DFT results

With PBEsol, we obtain for InCu2Sn4 (R-3m) (+1% biaxial strain in the (11-20) plane) a V/N of 23 Å^3/atom. Calculations on Ag2ZnCl4 (I-42m) with GFN1-xTB (tight binding) yield a V/N of 29 Å^3/atom. Calculations on CdF2I2Rb2 (I4/mmm) (-0.5% biaxial strain in the (001) plane) with SOGGA yield a V/N of 28 Å^3/atom. As measured, unstrained PbTe (Fm-3m) has a volume of 29.18 Å³/atom (diffraction). Calculations on rocksalt lead monotelluride (Fm-3m) (+2.25% uniaxial strain along [110]) with r2SCAN yield a V/N of 35 Å^3/atom. With PET-MAD-S 1.6+D3(BJ) (machine-learned potential), we obtain for Mo2SSe7W2 (Cm) (-0.5% uniaxial strain along [001]) a V/N of 20 Å^3/atom. With AM05, we obtain for NiAs-type BaO (P63/mmc) (+2% biaxial strain in the (10-10) plane) a V/N of 21 Å^3/atom. As measured, NbPSe (Immm) has a volume of 17.15 Å³/atom (diffraction). With PBEsol, we obtain for NbPSe (Immm) a V/N of 17 Å^3/atom. Calculations on BrHIY (P6_3mc) (at 3 GPa) with r2SCAN+rVV10 yield a V/N of 22 Å^3/atom. With HSE06, we obtain for La2LiCuZn4 (Amm2) a V/N of 20 Å^3/atom. With PET-OMat-S (machine-learned potential), we obtain for In3GaPSb3 (R3m) (at 2 GPa) a V/N of 31 Å^3/atom. Calculations on Al3Cu3NbTa (P4mm) with HSEsol yield a V/N of 14 Å^3/atom. With r2SCAN, we obtain for Br2ClFrMn (Cmcm) (remark: not the ground state) a V/N of 33 Å^3/atom. As measured, NaInSe2 (R-3m) has a volume of 23.79 Å³/atom (diffraction). Calculations on NaInSe2 (P-3m1) with PBEsol yield a V/N of 24 Å^3/atom. Measurements on unstrained GaAs (F-43m) find a volume of 22.59 Å³/atom (diffraction). Calculations on gallium monoarsenide (P4_2/mnm) (+2.4% biaxial strain in the (001) plane) with r2SCAN+D4 yield a V/N of 25 Å^3/atom. Experiment gives unstrained LiNbO2 (P63/mmc) a volume of 9.66 Å³/atom (diffraction). Calculations on LiNbO2 (P63/mmc) (+1% biaxial strain in the (10-10) plane) with SOGGA yield a V/N of 9 Å^3/atom. With LDA, we obtain for Mg3O4Zn (P-43m) a V/N of 11 Å^3/atom. With r2SCAN, we obtain for MgYCu4 (F-43m) a V/N of 15 Å^3/atom. Calculations on Mn4Pd3Ni (P4/mmm) with r2SCAN yield a V/N of 14 Å^3/atom. With MS-PBEl, we obtain for CdMg2O5Zn2 (Cm) a V/N of 13 Å^3/atom. With HSEsol, we obtain for NbAl (Cmcm) a V/N of 16 Å^3/atom. Calculations on Al3W (P4/mmm) with HSE06 yield a V/N of 16 Å^3/atom. Calculations on Ag2AuIn (I-4m2) with optB88-vdW yield a V/N of 19 Å^3/atom. With r2SCAN+SOC, we obtain for HfN6Y4Zr (C2/m) (-2.4% biaxial strain in the (001) plane) a V/N of 13 Å^3/atom. With HSE06, we obtain for caesium astatide (Pm-3m) a V/N of 53 Å^3/atom.